PBEsol gives ScInB2N4 [P4/mmm, #123] a mean density of states in a window of roughly ±0.2 eV centred on E_F of 0.197 states/eV per atom, a shear modulus (VRH average) of 123.3 GPa, a Young's modulus (Voigt–Reuss–Hill average) of 310.6 GPa, a C11 of 341.8 GPa, a C12 of 148.2 GPa and a C13 of 150.5 GPa.
HSE06 gives Ba2HgAs2 [Cmc21] (-1.6% biaxial strain in the (001) plane) an a of 4.532 Å, a cell length b of 17.22 Å, a c-axis lattice parameter of 8.242 Å, a mass density of 6.457 g/cc, a mean NN distance of 2.955 Å and a shortest Ba nearest-neighbour distance of 3.202 Å.
r2SCAN gives SrMgPd2Si2 [P-3m1] a calculated VBM–CBM gap of 0.00 eV.
HSE06 gives Cd4HgTe2Se3 [Cm, #8] (-1.5% biaxial strain in the (100) plane) a calculated lowest direct band-gap energy E_dir of 0.566 eV.
r2SCAN gives Ba2Cu2AsSbF2 [P4mm, #99] (-1.2% biaxial strain in the (001) plane) a strain perpendicular to the (001) plane of 1.716 %.
r2SCAN+rVV10 gives CBr2Te4 [Pna2_1, #33] a volume of 32.3 A^3/atom.
r2SCAN gives TaSiC2 [P-4m2, #115] a lowest Γ-point phonon frequency excluding acoustic modes (imaginary reported as negative) of 200.1 cm-1.
MACE-MPA-0 (machine-learned potential) predicts that Ru7Pt [P-6m2, #187] has a C44 of 149.0 GPa, a ν_H of 0.266, an aggregate compressional wave velocity V_P of 6.569 km s⁻¹, a polycrystalline transverse sound velocity of 3.712 km s⁻¹ and a Debye temperature Θ_D from the average sound velocity of 509.1 K.
RS-DDH gives C12H11Cl3CoN6 [P-1, #2] (at 1 GPa) a magnetic moment per atom of 0.09 μ_B/atom.
PET-MAD-S 1.6 (machine-learned potential) predicts that Y4Rh3Pt [P4/mmm, #123] has a heat of formation of -1.01 eV per atom.
As measured, unstrained MgSe (rock salt, Fm-3m) has a refractive index of 2.44 (at 589 nm). HSE06+BSE gives zinc-blende MgSe [F-43m, #216] (+3% biaxial strain in the (001) plane, other dimensions held) a reflectance (589 nm) of 18.22 % and a n(589 nm) of 2.489.
PBEsol gives NaScBi2O6 [R3] (remark: without LO-TO splitting) a highest optical phonon frequency at Γ of 543 cm-1.
rev-vdW-DF2 predicts that Mg2HfZrN4 [P2/m] (-2% biaxial strain in the (001) plane) (remark: doubtful) has a CBM effective mass of 0.35 mₑ.
HSE06 predicts that WInO4 [Cmmm] (remark: doubtful: the k-mesh, or the interpolation on it, may be too coarse) has a mean density of states in a window of roughly ±0.2 eV centred on E_F of 0.057 states/eV per atom.
rev-vdW-DF2+SOC gives CrSCl [P3m1] (at 6 GPa) a calculated VBM–CBM gap of 0.74 eV.
MVS gives Sn3Si2GeN8 [Cm, #8] (at 5 GPa) a CBM effective mass of 0.32 mₑ.
PET-OMat-S (machine-learned potential) gives Nb4Ga4BiSb3 [I4mm, #107] a volume of 19.9 A^3/atom.
r2SCAN gives Au2InBi2 [P6_3/mmc, #194] a volume of 26.3 A^3/atom.
PET-OMat-S (machine-learned potential) gives Sn2GeSi [R-3m, #166] a C44 of 23.82 GPa, a ν_H of 0.265, an empirically predicted hardness H_V of 3.900 GPa, an aggregate compressional wave velocity V_P of 4.081 km s⁻¹, a polycrystalline transverse sound velocity of 2.309 km s⁻¹ and a Debye temperature Θ_D from the average sound velocity of 248.9 K.
r2SCAN+D3(BJ) predicts that Ru2CuAl6 [C2/c] has a calculated VBM–CBM gap of 0.00 eV.
PBEsol predicts that Co2NiPd [P2_1/m, #11] has a heat of formation of 0.07 eV per atom.
r2SCAN predicts that Ti2Co3Ir [R-3m, #166] has an a of 4.690 Å, a c-axis lattice parameter of 12.14 Å, a mass density of 10.02 g/cc, a mean NN distance of 2.500 Å, a shortest Ti nearest-neighbour distance of 2.764 Å and a maximum first-shell bond length around titanium of 2.929 Å.
PBEsol+U gives NaCrHfTe4 [Cm] (spins ferromagnetic) a largest on-site spin moment of 3.455 Bohr magnetons.
LDA predicts that Zn4NiAgGa2 [P4/mmm, #123] has a mean density of states in a window of roughly ±0.2 eV centred on E_F of 0.344 states/eV per atom.
r2SCAN predicts that Mn5Co6Al [Cmmm] has a magnetic moment per atom of 1.67 μ_B/atom.
r2SCAN predicts that Ba3BiAs4 [Immm, #71] has a heat of formation of -1.01 eV per atom.
RPA@r2SCAN predicts that PtAg3 [P6_3/mmc, #194] (started as P63/mmc) has a heat of formation of 0.18 eV per atom.
rev-vdW-DF2 predicts that CuO [P4/nmm] has a mean density of states in a window of roughly ±0.2 eV centred on E_F of 0.497 states/eV per atom, an average electron speed at the Fermi level of 4.800 10⁵ m/s and a relative energy vs. the Cmce polymorph of 36.49 meV atom⁻¹.
PBEsol predicts that AgNi2VS4 [P-42m] (+1% biaxial strain in the (001) plane) has a volume of 19.9 A^3/atom.
HSE06 gives Fr2TiH6 [P-3m1, #164] a C33 of 12.08 GPa, a C44 of 5.77 GPa, a ν_H of 0.267, an aggregate compressional wave velocity V_P of 2.030 km s⁻¹, a polycrystalline transverse sound velocity of 1.145 km s⁻¹ and a Debye temperature Θ_D from the average sound velocity of 138.9 K.
In experiments on C6H7NO3 (P21/m) at ambient pressure, the volume is 9.54 Å³/atom (200 K, diffraction). r2SCAN+rVV10 predicts that C6H7NO3 [P2_1/m, #11] (at 3 GPa) has a volume of 7.8 A^3/atom.
optB88-vdW predicts that HfZrCu2Ga2 [P-6m2] (+1% uniaxial strain along [0001], other dimensions held) has a calculated VBM–CBM gap of 0.00 eV.